Calculated properties

Task: estimate the GGA-PBEsol result for hexagonal InGaO3 (P63/mmc).
Answer: lattice constant a 3.326 Å and lattice constant c 12.050 Å
Experiment gives InGaO3 (P63/mmc) a = 3.31, c = 12.039 Å (database record of J. Inorg. Nucl. Chem. 30).

Q: What does revPBE+D3 give for double perovskite AlCa2NbO6?
A: The lattice constant a is 5.360 Å, the lattice constant b is 5.431 Å, the lattice constant c is 9.303 Å and the cell angle β is 125.06 degrees.
When it is measured, a = 5.377, b = 5.416 Å (295 K, neutron powder diffraction, on the paper's own axes).

Q: What does LAK give for MnP-type rhodium germanide?
A: The lattice constant a is 5.754 Å, the lattice constant b is 3.324 Å and the lattice constant c is 6.567 Å.
In experiments on it, a = 5.704, b = 3.215, c = 6.504 Å (orthorhombic MnP-type, Pnma setting, single crystal X-ray diffraction, on the paper's own axes).

Q: What does r2SCAN0 give for cubic calcium zirconium oxide?
A: The lattice constant a is 4.091 Å.
Experimentally, it has a = 4.02 Å (diffraction).

Task: estimate the r²SCAN result for SiB6 (Pm-3m).
Answer: lattice constant a 4.130 Å
In experiments on it, a = 4.13 Å (diffraction).

Task: estimate the LDA result for Heusler MnPd2Sn.
Answer: lattice constant a 6.251 Å
In the lab, it shows a = 6.38 Å (L21, 298 K).

Task: estimate the HSE06+D3 result for Mo (Im-3m).
Answer: lattice constant a 3.099 Å
In the lab, it shows a = 3.15 Å (bcc, 298 K).

Task: estimate the LDA result for erbium orthoferrite (ErFeO3) (#62).
Answer: lattice constant a 5.429 Å, lattice constant b 7.163 Å and lattice constant c 4.939 Å
In experiments on ErFeO3 (Pnma), a = 5.582, b = 7.591, c = 5.263 Å (diffraction, on the paper's own axes).